Simulation summary

Q: What does PBE+D3 give for Zn2SSe (space group R3m, rhombohedral) (under 3 GPa pressure)?
A: The hole mass (harmonic mean over directions) is 0.300 m_e.

Q: What does LDA give for a freestanding sheet of GeTaVS6 (uniaxially strained in-plane by +3%, normal to a shortest lattice vector)?
A: The mean distance to the nearest neighbour is 2.360 Å, the height between the outermost atoms is 2.763 Å, the shortest distance from Ge to its first shell of neighbours is 2.402 Å, the longest distance from Ge to its first shell of neighbours is 2.460 Å and the transverse strain in the plane is -0.653 %.

Task: estimate the PET-MAD-S 1.6 (machine-learned potential) result for LaAgAl3 (space group I4mm, tetragonal) (remark: without LO-TO splitting).
Answer: highest zone-center phonon frequency 319 cm-1

Q: What does LDA give for NiAl (nickel monoaluminide) (space group R-3m, rhombohedral) (initialized in the C2/m phase) (remark: doubtful: it includes the strain energy of another functional's geometry)?
A: The energy relative to the CuPt type structure is 1.04 meV/atom.

Task: estimate the LAK result for B2 AgZn.
Answer: computed band gap 0.00 eV
Measurements on AgZn (phase not stated) find a band gap of 0 eV (metallic, no gap).

Q: What does r2SCAN give for Sr2Sn2O5Te (space group I422, tetragonal) (under 2 GPa pressure)?
A: The volume is 16.3 Å³/atom.

Q: What does r2SCAN give for a freestanding sheet of VSe2 (vanadium diselenide)?
A: The work function is 5.35 eV.

Q: What does PET-MAD-S 1.6 (machine-learned potential) give for SiO2 (silica) (space group Pna2_1, orthorhombic) ((001) in-plane biaxial strain of -3%)?
A: The energy relative to the unstrained cell is 4.965 meV/atom and the mean in-plane stress, positive in tension is -1.754 GPa.

Task: estimate the LDA result for a sheet of VS2 (+1.5% uniaxial strain in its plane, at right angles to a shortest lattice vector) (remark: without LO-TO splitting).
Answer: highest zone-center phonon frequency 454 cm-1

Task: estimate the GW (G0W0 from PBE) result for rock-salt CaTe (space group Fm-3m).
Answer: computed smallest direct gap 4.111 eV

Q: What does HSE06@PBE give for a freestanding sheet of In3GaTe4 (isotropic in-plane strain of +4.5%)?
A: The computed smallest direct gap is 1.197 eV.

Task: estimate the TPSS result for T2-V5B2Si (+2% biaxial (001) strain at constant perpendicular cell length).
Answer: density of states within about 0.4 eV of the Fermi level 0.502 states/eV per atom

Q: What does PBEsol give for tetragonal Mn3Ga (+3% [100] uniaxial strain)?
A: The density of states within about 0.2 eV of the Fermi level is 0.825 states/eV per atom, the mean Fermi velocity is 2.843 10⁵ m/s, the spin polarisation near the Fermi level is -47.14 %, the largest spin moment on one atom is 2.484 μB, the energy relative to the unstrained cell is 1.788 meV/atom and the uniaxial stress, positive in tension is 2.060 GPa.
Experiment gives unstrained Mn3Ga (D0_22, I4/mmm) an ordered moment of 3.29 μB (for Mn, 2b site, total magnitude, tilted 21 deg from c-axis, neutron diffraction).

Q: What does PBE give for InAlO3 (space group R3c, rhombohedral) ((10-10) in-plane biaxial strain of -0.5%)?
A: The computed smallest direct gap is 2.292 eV.

Q: What does PET-OMAD-S (machine-learned potential) give for Al4Hf3C6 (space group R-3m, rhombohedral)?
A: The volume is 11.8 Å³/atom.

Task: estimate the PBEsol result for wurtz-stannite Li2CdSnS4 ((001) in-plane biaxial strain of +2.4%).
Answer: computed band gap 1.73 eV
In the lab, unstrained Li2CdSnS4 (Pmn21) shows a band gap of 3.26 eV (powder, diffuse reflectance).

Task: estimate the PET-OMat-S (machine-learned potential) result for Zr3CN (space group R3c, rhombohedral) ((0001) in-plane biaxial strain of +2%).
Answer: volume 15.4 Å³/atom

Task: estimate the SCAN result for FePtGa2 (space group P4/mmm, tetragonal).
Answer: mean Fermi velocity 5.764 10⁵ m/s

Q: What does r2SCAN give for a freestanding sheet of Mo4S3O5 (remark: without LO-TO splitting)?
A: The highest zone-center phonon frequency is 675 cm-1.

Task: estimate the GW (G0W0 from PBE) result for C (carbon) (space group Fd-3m, cubic) (+3% biaxial (110) strain at constant perpendicular cell length).
Answer: computed smallest direct gap 6.539 eV
Experiment gives unstrained C (diamond, Fd-3m) a smallest direct gap of 7.0 eV (approximate, optical spectrum threshold).

Task: estimate the PBEsol result for A15 trivanadium silicide (space group Pm-3n, cubic) (+3% biaxial (001) strain at constant perpendicular cell length).
Answer: mean distance to the nearest neighbour 2.406 Å, shortest distance from Si to its first shell of neighbours 2.630 Å and longest distance from Si to its first shell of neighbours 2.665 Å

Task: estimate the r2SCAN result for Ge3SiO8 (space group Cmmm, orthorhombic).
Answer: mean electron effective mass 0.31 m_e

Task: estimate the PET-MAD-S 1.6+D3(BJ) (machine-learned potential) result for Cu2ZnSnS4 (CZTS) (space group I-4, tetragonal) (applied [001]–[110] shear of +1.5%).
Answer: energy relative to the unstrained cell 0.484 meV/atom and shear stress 0.587 GPa

Task: estimate the RPBE result for K4ZnP2 (space group C222_1, orthorhombic) ((001) in-plane biaxial strain of +3%) (remark: doubtful).
Answer: hole mass (harmonic mean over directions) 1.520 m_e

Task: estimate the r2SCAN+D3(BJ) result for InGaPSb (space group P3m1, trigonal) ((0001) in-plane biaxial strain of -0.5%).
Answer: energy relative to the unstrained cell 0.668 meV/atom and mean in-plane stress, positive in tension -0.745 GPa

Task: estimate the LDA result for ZnSiN2 (zinc silicon nitride) (space group P3m1, trigonal) (+3.6% biaxial (0001) strain at constant perpendicular cell length).
Answer: energy relative to the unstrained cell 35.38 meV/atom and mean in-plane stress, positive in tension 14.31 GPa

Q: What does PET-MAD-S 1.6 (machine-learned potential) give for simple cubic bismuth (space group Pm-3m, cubic)?
A: The shear modulus (Hill average) is 23.42 GPa, the Young's modulus (Hill average) is 60.14 GPa, the elastic constant C11 is 118.5 GPa, the elastic constant C12 is 10.43 GPa and the elastic constant C44 is 12.32 GPa.
As measured, Bi (R-3m) has a shear modulus of 12 GPa (static) and a Young's modulus of 31.7 GPa (in tension).

Q: What does LDA give for GaAl2AsSb2 (space group Imm2, orthorhombic) (under 6 GPa pressure)?
A: The lowest optical phonon at the zone centre (negative if imaginary) is 54.10 cm⁻¹.

Task: estimate the rev-vdW-DF2 result for Ge2BiGaSe5 (space group P3m1, trigonal).
Answer: computed band gap 0.00 eV

Task: estimate the HSE06@PBE result for monoclinic Li2ZrO3 (space group C2/c) (+3% biaxial strain in the (001) plane).
Answer: computed smallest direct gap 5.835 eV
As measured, unstrained Li2ZrO3 (C2/c) has a smallest direct gap of 5.5 eV (powder, UV-vis diffuse reflectance).

Q: What does MACE-MPA-0 (machine-learned potential) give for CuPt-ordered In2PAs (space group R3m, rhombohedral)?
A: The lowest optical phonon at the zone centre (negative if imaginary) is 52.54 cm⁻¹.

Task: estimate the LDA result for GaAl4P5 (space group Imm2, orthorhombic).
Answer: formation energy -0.57 eV/atom